DFT results

r2SCAN meta-GGA gives Ni$_2$Mn$_2$N (P4/mmm) a formation energy of -0.29 eV/atom.
HSE06 hybrid DFT gives CaB$_2$O$_4$ (Aea2) a calculated electronic band gap of 7.17 eV.
r2SCAN+U gives CrLiK$_2$F$_6$ (P4/mmm) a net magnetization of 0.00 Bohr magnetons per atom.
r2SCAN meta-GGA predicts that GdCuSi (P63/mmc) has a crystallographic density D$_x$ of 7.21 g/cm³, a cohesive energy per atom of 4.88 eV/atom and a DOS at the Fermi level of 0.46 per eV per atom.
r2SCAN+U gives NaMnO2 (Pnma) a bulk modulus B$_0$ of 79 GPa.
r2SCAN meta-GGA predicts that AlNi$_2$Si (P4/mmm) has a cell volume per atom of 11.3 Å³/atom.
r2SCAN meta-GGA gives Sn$_2$Pd$_6$Ge (P-62m) (NM calculation) a cell volume per atom of 16.4 Å³/atom.
r2SCAN meta-GGA gives ScO$_2$H$_2$Br (C2/m) a net magnetization of 0.00 Bohr magnetons per atom.
r2SCAN+rVV10 predicts that GdTlNa$_2$Cl$_6$ (R-3) has a cell volume per atom of 29.5 Å³/atom.
GGA-PBE predicts that β-KSiH$_3$ has a cell volume per atom of 16.5 Å³/atom. In experiments on it, the volume is 16.26 Å³/atom (diffraction).
r2SCAN meta-GGA predicts that NiFeSi$_2$ (P2$_1$) has a shear modulus of elasticity of 127 GPa and a Young's modulus of 315 GPa.
r2SCAN meta-GGA predicts that TlOF (P4/nmm) has a cell volume per atom of 13.6 Å³/atom.